At the DFT (PBE) level, Li2WO4 (space group I-4) (no spin) shows a density of 4.41 g/cm^3 and a cohesive energy per atom of 5.69 eV/atom.
According to r2SCAN+rVV10, MgTlBi (space group P-62m, No. 189) has a bulk modulus B0 of 36 GPa.
At the r2SCAN meta-GGA level, cristobalite-type boron arsenate shows a bulk modulus B0 of 58 GPa. Experimentally, it has a bulk modulus of 49 GPa (powder, high-pressure X-ray diffraction).
According to PBEsol+DMFT at 600 K, Ac2CuO4 (space group I4/mmm, No. 139) (double counting: following, kelvin: 600) has a magnetic-ion contribution to the states at the poorer edge of the DMFT gap (0 if there is no gap or a wide band sets it) of 0.0 %.
According to r2SCAN meta-GGA, KNi2Te2 (space group I4/mmm, No. 139) has a shear modulus of 21 GPa and a Young's modulus of 53 GPa.
At the DFT (PBE) level, Cs3KSiS4 (space group P21, No. 4) (NM calculation) shows a density of 2.95 g/cm^3 and a cohesive energy per atom of 3.37 eV/atom.
According to DFT (PBE), CrAsTe (space group Pca21, No. 29) has a density of 6.49 g/cm^3, a formation energy with respect to competing phases of 24 meV/atom and a cohesive energy per atom of 3.31 eV/atom.
According to r2SCAN meta-GGA, sodium niobium oxide (space group Pna21, No. 33) has a density of 4.60 g/cm^3, a formation energy with respect to competing phases of -48 meV/atom and a cohesive energy per atom of 5.95 eV/atom. When NaNbO3 (orthorhombic, Pbcm) is measured, the density is 4.55 g/cm³.
According to DFT (PBE), Rb2LaIO6 (space group Fm-3m, No. 225) has an average volume per atom of 16 Å3/atom.
According to r2SCAN meta-GGA, LaMnRuO6 (space group P312) has a magnetic polarization (J = μ_0M) from r2SCAN of 0.00 T.
At the r2SCAN+rVV10 level, K3Ca2Y3Se8 (space group Pm) shows a density of 4.08 g/cm^3, a formation energy with respect to competing phases of 35 meV/atom and a cohesive energy per atom of 4.71 eV/atom.
According to r2SCAN+rVV10, MnRhPt2 (space group P4/mmm, No. 123) has an average volume per atom of 14 Å3/atom.